Calculated properties

BaMgPd2Ag2 in P-3m1 by hybrid DFT (HSE06) -> ΔH_f -0.39 eV per atom
ordered Mg0.25Cd0.25Hg0.5Te in No. 6 by DFT (PBEsol) -> ΔH_f -0.36 eV per atom
sodium metazirconate (Na2ZrO3) in No. 65 by DFT (LDA) -> ΔH_f -2.86 eV per atom [lab value: Na2ZrO3 (C2/c): formation enthalpy = -1686 kJ/mol (powder, 298.15 K, hydrofluoric-acid solution calorimetry)]
La4Ga2O in No. 139 by BLYP -> ΔH_f -1.16 eV per atom
Sc2AuAg in No. 123 by MS2 (remark: doubtful: it includes the strain energy of another functional's geometry) -> ΔH_f -0.58 eV per atom
Fe3Cu3Sb2As in No. 174 by DFT (PBEsol) (remark: not the ground state) -> ΔH_f 0.28 eV per atom
ordered HgS0.25Se0.25Te0.5 in No. 121 by MS2 (remark: doubtful: it includes the strain energy of another functional's geometry) -> ΔH_f -0.14 eV per atom
ZrGeS3Se in No. 36 by PET-OMat-S+D3(BJ) (machine-learned potential) -> ΔH_f -0.96 eV per atom
Ta2ZrV2N5 in P3m1 by PET-OMAD-S (machine-learned potential) -> ΔH_f -1.35 eV per atom
ditungsten nitride (W2N) in No. 194 by DFT (LDA) -> ΔH_f -0.50 eV per atom [lab value: W2N (Fm-3m): formation enthalpy = -0.249 eV/atom (298 K)]
Pb5S4Te in I-4m2 by SevenNet-0 (machine-learned potential) -> ΔH_f -0.40 eV per atom
SrCdSn2P4 in I-4 by DFT (PBEsol) -> ΔH_f -0.21 eV per atom